DFT results

According to GGA-PBE, the (11-20) surface of alpha-Ti (space group P63/mmc) (4.4 Å film) has a workfunction of 3.36 eV. In experiments on Ti (P63/mmc), the work function is 4.3 eV (typical literature value).
At the PET-OMAD-S (machine-learned potential) level, the (11-20) facet of trigonal ordered Ga0.75Al0.25Sb (space group P3m1) (4.3 Å thick layer) shows a specific surface energy of 0.47 J/m^2.
According to MACE-MPA-0 (machine-learned potential), rhombohedral ordered GaAl0.75In0.25O3 (space group R3) has an average volume per atom of 9.9 Å³ per atom.
According to WC, the (001) facet of rutile MgF2 (space group P42/mnm) (4.6 Å thick layer) has a calculated minimum direct energy gap of 5.792 eV. When bulk MgF2 (P42/mnm) is measured, the band gap is 12.2 eV.
At the GGA-PBEsol level, the (10-10) facet of trigonal Al6SbP2As3 (space group P31m) (18.1 Å thick layer) shows an electron affinity (EA) of 3.92 eV.
According to PBE+D3(BJ), triclinic ordered Sb2S1.5Te1.5 (space group P1) has a length of lattice vector a of 4.079 Å, a cell parameter along the b axis of 7.031 Å, a unit-cell parameter c of 10.01 Å, a calculated density of 5.753 g/cm³, a mean nearest-neighbour distance of 2.762 Å and a mean bond length at the S site for 3-fold coordination of 2.702 Å.
At the RPBE level, HfN (space group I4/mmm) shows an average volume per atom of 12.0 Å³ per atom. Experimentally, HfN (Fm-3m) has a volume of 11.53 Å³/atom (diffraction).
According to PBE+D3, Ag (space group Fm-3m) has an electronic DOS in a window of about ±0.2 eV centered on the Fermi energy of 0.262 states/eV per atom and an average Fermi velocity of 14.26 10⁵ m/s.
According to GGA-PBE, orthorhombic BaTaNb2O6 (space group Amm2) has an electronic DOS in a window of about ±0.4 eV centered on the Fermi energy of 0.331 states/eV per atom.
At the GGA-PBE level, the (010) facet of oP10-FeB4 (5.3 Å thick layer) (remark: doubtful: it includes the strain energy of another functional's geometry) shows a specific surface energy of 3.67 J/m^2.
At the r2SCAN+SOC level, hexagonal ThRhGa (space group P-62m) shows a calculated bandgap of 0.00 eV.
According to r2SCAN0+D4, monoclinic ordered La2S1.5Te1.5 (space group Cm) has a calculated largest eigenvalue gap in the neighborhood of the Fermi level of 2.157 eV and a calculated HOMO-LUMO gap of 2.157 eV.
According to optB88-vdW, the (100) facet of tetragonal Ti3NbN4 (space group I4/mmm) (8.6 Å thick layer) has an electronic DOS in a window of about ±0.2 eV centered on the Fermi energy of 0.532 states/eV per atom.
According to LDA, the (10-10) facet of wurtzite AlN (10.8 Å thick layer) has a calculated bandgap of 2.78 eV. As measured, bulk AlN (hexagonal, P63mc) has a band gap of 5.9 eV (293 K).
According to GGA-PBE, neutral Ti_P in hexagonal RbTiPBr2 (space group P-6m2) (35-atom host supercell) has an electronic DOS in a window of about ±0.4 eV centered on the Fermi energy of 0.484 states/eV per atom.
According to PBE+D3(BJ), monoclinic ordered BiSbSe1.5S0.5Te (space group Pm) has a mean spacing of neighbouring layers of 9.562 Å.
According to GGA-PBE, the (100) facet of orthorhombic BiSbTe3 (space group Immm) (4.6 Å thick layer) has a specific surface energy of 0.13 J/m^2.
At the GGA-PBEsol level, rhombohedral BiAlO3 (space group R3c) shows a calculated bandgap of 2.82 eV.
At the GGA-PBE level, orthorhombic HFeSe2 (space group Pnma) (remark: doubtful: it includes the strain energy of another functional's geometry) shows an enthalpy of formation of -0.05 eV atom⁻¹.
According to GGA-PBE, neutral V_Na (site 1 of 2) in rhombohedral Na2BiNbO6 (space group R3) (30-atom host supercell) (remark: doubtful: the moment doesn't fit the electron count, so bands are partly filled on this k-mesh) has a total spin magnetic moment of the cell of 0.824 Bohr magnetons and a highest spin magnetic moment among all atomic sites of 0.097 Bohr magnetons.
At the AM05 level, neutral Si_Hf in zircon-type HfSiO4 (relative to the pure elements, supercell of 36 atoms) (remark: doubtful: it includes the strain energy of another functional's geometry) shows an energy of formation of 6.83 eV.
According to LDA, the (111) surface of Ru2P (space group Fm-3m) (15.8 Å film) has an electronic DOS in a window of about ±0.2 eV centered on the Fermi energy of 1.259 states/eV per atom.
At the GGA-PBEsol level, trigonal CuAgInSn (space group P3m1) shows an electronic DOS in a window of about ±0.2 eV centered on the Fermi energy of 0.379 states/eV per atom and an average Fermi velocity of 9.693 10⁵ m/s.
At the GGA-PBEsol level, the (110) facet of cubic YCu (space group Pm-3m) (14.7 Å thick layer) (remark: doubtful: it includes the strain energy of another functional's geometry) shows a specific surface energy of 1.19 J/m^2.
At the r²SCAN level, neutral V_S (site 3 of 5) in monoclinic ZnS (space group Cm) (S-rich case, periodic cell with 30 atoms) (remark: doubtful: it includes the strain energy of another functional's geometry) shows an energy of formation of 3.91 eV.
At the GGA-PBE level, neutral H_i in tetragonal WCu (space group P4/mmm) (32-atom host supercell) shows an electronic DOS in a window of about ±0.4 eV centered on the Fermi energy of 0.655 states/eV per atom.
At the MS2 level, AgPb4 (space group Ccce) shows an electronic DOS in a window of about ±0.4 eV centered on the Fermi energy of 0.462 states/eV per atom.
According to WC, a freestanding sheet of monoclinic ordered Mg0.5Cd0.5Cl2 (space group C2/m) (number of layers: 1) (remark: doubtful: it includes the strain energy of another functional's geometry) has an enthalpy of formation of -1.52 eV atom⁻¹.
According to r²SCAN, neutral V_Si in CaF2-type NiSi2 (24-atom host supercell) has an electronic DOS in a window of about ±0.4 eV centered on the Fermi energy of 0.232 states/eV per atom.
According to r²SCAN, As_C in trigonal Na2PdC2 (space group P-3m1) (substitution level 1/12) (remark: doubtful) has a substitution energy E_sub of 1.93 eV.
According to PBE+D3, rhombohedral BiSbI6 (space group R3) (remark: doubtful: it includes the strain energy of another functional's geometry) has an enthalpy of formation of -0.83 eV atom⁻¹.
According to revPBE, the (100) facet of tetragonal SrPbZrTiO6 (space group I-4) (11.4 Å thick layer) (remark: doubtful: it includes the strain energy of another functional's geometry) has a specific surface energy of 0.82 J/m^2.